Simulation summary

zirconium digermanide (ZrGe2) (Fddd, orthorhombic) / DFT-r2SCAN / V/N 18.1 A^3/atom; vs observed: ZrGe2 (Cmcm): volume 17.78 Å³/atom (diffraction)
BiAuSe2 (C2/m, monoclinic) / r²SCAN+rVV10 / net spin moment 0.00 μB/atom
LiTcO3 (R3c) / DFT-r2SCAN / V/N 9.8 A^3/atom
B3 lithium chloride / r²SCAN+rVV10 / net spin moment 0.00 μB/atom
GaHfSbO6 (P-31c, trigonal) / r²SCAN+rVV10 / net spin moment 0.00 μB/atom
Ac2CuFeO6 (I4/m, tetragonal) / r²SCAN+U / highest magnetic moment on any atom 3.73 Bohr magnetons / saturation magnetic polarisation Js 0.28 T / magnetic energy difference ΔE = E_other − EFM (lowest-energy other order) -241 meV per magnetic atom
Si3ON3Cl (P21/c, monoclinic), no spin / r²SCAN+rVV10 / V/N 14.9 A^3/atom
Mn7Si2O18 (P42/mnm, tetragonal) / r²SCAN+U / shear elastic modulus 141 GPa / Young's modulus 359 GPa
Fe3IrCd (Cmcm, orthorhombic) / DFT-r2SCAN / formation energy per atom -0.10 eV per atom
InGa3N4 (I-42m), light: 520, lifetime: 1, gap: HSE06, bands: semilocal / a photovoltaic cell's simulation (drift-diffusion, with HSE06's gap and AMSET on r²SCAN's bands) / power conversion efficiency under 520 nm laser illumination 61.6 % / Voc (520 nm laser) 1.72 V / short-circuit responsivity under a 520 nm laser 406 mA/W / fill factor under 520 nm laser illumination 89 %
Ag2HfGeO5 (Pbcn, orthorhombic) / DFT-r2SCAN / ρ 7.18 g/cc / formation energy with respect to competing phases 93 meV/atom / cohesive energy 5.20 eV per atom
Cu2CTe3 (P3121, trigonal) / r²SCAN+rVV10 / formation energy per atom 0.27 eV per atom
pyrochlore gadolinium ruthenate / DFT-r2SCAN / ρ 7.79 g/cc / formation energy with respect to competing phases -14 meV/atom / cohesive energy 6.08 eV per atom
Mn3(P2S6)S (P3m1, trigonal) / r²SCAN+rVV10 / energy gain of the lowest magnetic state found (collinear or noncollinear) over the trial's own order 14.3 meV per magnetic atom / stabilisation energy of non-collinear magnetic order at fixed crystal structure 23.7 meV per magnetic atom / ∠(Si, Sj) for the closest spins that are neither parallel nor antiparallel 120 degrees / stabilisation energy of non-collinear magnetic order with respect to the lowest-energy collinear order 14.3 meV per magnetic atom / noncoplanar stabilization energy relative to the most stable coplanar or collinear spin configuration 0.0 meV per magnetic atom / energy gain of the most stable spin configuration, collinear or otherwise, over ferromagnetic alignment 193 meV per magnetic atom
La2FeRhTe6 (Pmn21, orthorhombic) / r²SCAN+rVV10 / ρ 7.36 g/cc / formation energy with respect to competing phases 89 meV/atom / cohesive energy 4.46 eV per atom / DOS at EF 0.32 per eV per atom
Li3Y2Fe5Te10 (C2/m, monoclinic) / DFT-r2SCAN (remark: the magnetic order is undecided) / highest magnetic moment on any atom 3.46 Bohr magnetons / saturation magnetic polarisation Js 0.00 T / magnitude of the spin polarisation P at the Fermi energy 0.00 % / magnetic energy difference ΔE = E_other − EFM (lowest-energy other order) -49.9 meV per magnetic atom
CoGa2VTe6 (P-3m1, trigonal) / HSE06+D3 / formation energy per atom -0.38 eV per atom
SrCuCrF6 (P-31c, trigonal) / r²SCAN+U (remark: the magnetic order is undecided) / highest magnetic moment on any atom 2.43 Bohr magnetons / saturation magnetic polarisation Js 0.27 T / magnetic energy difference ΔE = E_other − EFM (lowest-energy other order) 0.0 meV per magnetic atom
TiC6 (R-3m, rhombohedral), u: 5.4, j: 0.2, double counting: fixed, bands: pbesol, kelvin: 600 / PBEsol+DMFT at 600 K with U = 5.4 eV, J = 0.2 eV and a fixed double counting, paramagnetic / band gap of the paramagnetic state from DMFT 0.0 eV / DMFT mass renormalization 1.75 / electronic specific heat coefficient γ per formula unit from dynamical mean-field theory 16.4 mJ/(mol K²) / DMFT long-time local moment along one axis in the paramagnetic state, maximum over sites 0.58 Bohr magnetons / largest unscreened (instantaneous) local moment along one axis within DMFT 1.55 Bohr magnetons
La2MgS4 (I-42d, tetragonal) / r²SCAN+rVV10 / V/N 22.7 A^3/atom
BaCaS2 (Pnma, orthorhombic) / DFT-r2SCAN / formation energy per atom -2.37 eV per atom
BiCu4O4 (P1) / r²SCAN+rVV10 / calculated energy gap 0.33 eV
Th5CdAlAs3 (Amm2, orthorhombic) / DFT-r2SCAN / net spin moment 0.00 μB/atom
Sc2CHF (P3m1, trigonal) / r²SCAN+D4 / ρ 3.56 g/cc / formation energy with respect to competing phases 27 meV/atom